First-principles data

LaGa2, (11-20) film, about 8 Å thick by DFT (PBE) (remark: doubtful: the cell isn't fully relaxed) → electronic density of states near the Fermi level (within about 0.2 eV) 0.920 states/eV per atom
(10-10)-oriented hexagonal MgCd2Se3 surface in P63mc, film thickness 3.8 Å by revPBE → E_vac − E_CBM 3.3 eV
SnAsSe3, In_Sn defect in a sheet, 1 out of 6 by DFT (PBEsol) → substitution energy 0.1 eV
beta-quartz GeO2 in P6222 by DFT (PBE) → volume per atom 17 Å^3/atom [experiment: GeO2 (P42/mnm): volume 9.21 Å³/atom (diffraction)]
cubic PdSeS in P213 by DFT (r2SCAN) → ΔH_f -0.3 eV atom⁻¹
(0001)-oriented ilmenite CdSnO3 surface, film thickness 10.0 Å by DFT (PBE) (remark: doubtful: it includes the strain energy of another functional's geometry) → E_surf 0.5 J/m²
monoclinic CrTaN2 in Cm by hybrid DFT (HSE06) (remark: not the ground state) → highest spin magnetic moment among all atomic sites 2.706 Bohr magnetons
rhombohedral ZnSiCS in R3m by DFT (r2SCAN) → electronic density of states near the Fermi level (within about 0.4 eV) 0.163 states/eV per atom
(100)-oriented tetragonal FeCoPd surface in I4mm, film thickness 5.8 Å by PET-OMat-S (machine-learned potential) → E_surf 1.8 J/m²
trigonal AlIn2Ga9Se3S9 in P31m by MACE-MPA-0+D3(BJ) (machine-learned potential) → ΔH_f -0.7 eV atom⁻¹
(100)-oriented orthorhombic W2CoB2 surface in Immm, film thickness 4.7 Å by DFT-LDA → electronic density of states near the Fermi level (within about 0.2 eV) 0.850 states/eV per atom
SnSi3O8 in Pmmm by DFT (r2SCAN) (remark: doubtful: it includes the strain energy of another functional's geometry) → ΔH_f -2.5 eV atom⁻¹
monoclinic In3Ga3S2Se4 in Cm, free-standing 2D crystal, thickness of 2 layers by PBE+D3 (remark: doubtful) → ionization energy 5.5 eV
tetragonal HfSiO4 in I41/amd by PW91 → calculated band-gap energy 5.4 eV [experiment: HfSiO4 (amorphous): band gap 6.0 eV]
orthorhombic ZrW6 in Fmmm by TPSS → electronic density of states near the Fermi level (within about 0.4 eV) 0.564 states/eV per atom
rhombohedral In5NAs4 in R3m by PET-MAD-S 1.6 (machine-learned potential) → C44 23.77 GPa, Poisson's ratio (Voigt–Reuss–Hill average) 0.323, calculated Vickers hardness (empirical relation) 3.781 GPa, longitudinal sound velocity v_l (polycrystalline) 4.079 km/s, polycrystalline shear wave velocity 2.085 km/s, θ_D^el 236.0 K
hexagonal BN in P-6m2, neutral V_B defect (site 2 of 2), calculated in a cell of 36 atoms by rev-vdW-DF2 (remark: doubtful: the moment doesn't fit the electron count, so bands are partly filled on this k-mesh) → net magnetic moment of the simulation cell (spin only) 1.765 Bohr magnetons, highest spin magnetic moment among all atomic sites 0.346 Bohr magnetons
lautite (CuAsS), (001) slab, film thickness 10.7 Å by PBE+D4 (remark: doubtful: it includes the strain energy of another functional's geometry) → E_surf 1.2 J/m²
(110)-oriented tetragonal Hf4NbC5 surface in I4/mmm, film thickness 9.1 Å by rev-vdW-DF2 → workfunction 4.2 eV
Hf2Ta2WC5 in Imm2 by DFT (PBEsol) → volume per atom 11 Å^3/atom
BeF2 in P6222, (10-11) surface, 10.0 Å film by DFT (PBEsol) → E_surf 0.7 J/m²
Al4P3As in Cm by GFN1-xTB (tight binding) → volume per atom 21 Å^3/atom
orthorhombic Pb3GeSSeTe2 in Pmm2 by rev-vdW-DF2 (remark: doubtful: it includes the strain energy of another functional's geometry) → mixing energy relative to Pb4SSeTe2 and Ge4SSeTe2 in the Pmm2 structure 7.398 meV/atom
Ni3Ga, (111) film, about 8 Å thick, with Ge for the outermost Ga by RPBE → calculated band-gap energy 0.0 eV